- Sc2TiMnAu8 (I4/mmm): DFT-r2SCAN cell volume per atom 17.6 Å³/atom
- rhombohedral Al3 Sc2 Zn1 (R-3m), +1.5% equibiaxial strain in (0001): DFT-r2SCAN cell volume per atom 18.0 Å³/atom
- Li2AlRhO4 (P2/m): DFT-r2SCAN cell volume per atom 8.7 Å³/atom
- BaSr2Ca2Mg (I-4m2): r2SCAN+SOC cell volume per atom 47.1 Å³/atom
- CuGe2As3 (Cc): DFT-PBEsol cell volume per atom 21.8 Å³/atom
- PbZn4SeTe4 (R3m): r2SCANh cell volume per atom 30.2 Å³/atom
- CsSbO2 (C2/c): DFT-HSE06 cell volume per atom 24.7 Å³/atom
- tetragonal Al2 W1 Zn1 (I-4m2), under 15 GPa: LDA+SOC cell volume per atom 13.0 Å³/atom
- SnO (Pmn21), +1% biaxial strain in the (001) plane: r2SCAN+rVV10 cell volume per atom 19.1 Å³/atom [experiment: unstrained SnO (P4/nmm): volume 17.48 Å³/atom (diffraction)]
- hexagonal Pt5 W1 (P-62m), under 1.5 GPa: DFT-HSE06 cell volume per atom 15.0 Å³/atom
- Mg2AgAlS4 (I-42m): DFT-PBEsol cell volume per atom 21.6 Å³/atom
- monoclinic F4 In1 K1 Tl2 (Pm): DFT-r2SCAN cell volume per atom 21.2 Å³/atom
- trigonal Co2 In3 (P-3m1): DFT-r2SCAN cell volume per atom 17.8 Å³/atom
- monoclinic Cd2 Pb2 S1 Se3 (Pm): DFT (LDA) cell volume per atom 24.2 Å³/atom
- orthorhombic Ag1 Sc4 Sn4 Zn3 (Imm2): PET-OMAD-S (machine-learned potential) cell volume per atom 19.5 Å³/atom
- hexagonal Ga1 Sr1 Zn1 (P6_3/mmc): DFT-r2SCAN cell volume per atom 25.0 Å³/atom
- Cs2K2OAt2 (I4/mmm): PBE0 cell volume per atom 43.0 Å³/atom
- InGa2AlSb4 (P-42m), -1% biaxial strain in the (001) plane: r2SCAN+rVV10 cell volume per atom 29.9 Å³/atom
- rhombohedral Hf1 N1 S1 Ti1 (R3m): MACE-MPA-0 (machine-learned potential) cell volume per atom 13.3 Å³/atom
- monoclinic Nb2 Se3 (P2_1/m): DFT-PBEsol cell volume per atom 19.5 Å³/atom [experiment: volume 20.02 Å³/atom (diffraction)]
- cubic Ag7 Ir1 (Fm-3m): optB86b-vdW cell volume per atom 16.6 Å³/atom
- cubic Al1 Cu1 Y2 (Fm-3m): DFT-r2SCAN cell volume per atom 22.7 Å³/atom
- rhombohedral Ge1 Se1 Sn1 Te1 (R3m), under 1.5 GPa: DFT-r2SCAN cell volume per atom 27.0 Å³/atom
- rhombohedral Mo2 N1 (R-3m), under 8 GPa: DFT-HSE06 cell volume per atom 11.5 Å³/atom [experiment: Mo2 N1 (I41/amd) at ambient pressure: volume 11.76 Å³/atom (diffraction)]
- hexagonal Al3 Sc1 Zn2 (P6/mmm): HSE03 cell volume per atom 17.6 Å³/atom
- Ag2AuAsSe4 (I-4): DFT-HSE06 cell volume per atom 26.2 Å³/atom
- cubic Cd1 Pd1 Rh1 Zn1 (F-43m): SCAN+rVV10 cell volume per atom 14.9 Å³/atom
- rhombohedral Ag1 Au2 Ga1 (R-3m): DFT-PBEsol cell volume per atom 16.7 Å³/atom
- hexagonal Mo2 Se2 Te4 W1 (P-6m2), -1.5% equibiaxial strain in (0001): DFT (LDA) cell volume per atom 22.7 Å³/atom
- tetragonal Co3 Ni1 Zr8 (P422): DFT-PBEsol cell volume per atom 17.6 Å³/atom
- ZrGe (P63/mmc): TM cell volume per atom 19.8 Å³/atom
- monoclinic Ge4 Si3 Sn1 (Pm): DFT-HSE06 cell volume per atom 23.1 Å³/atom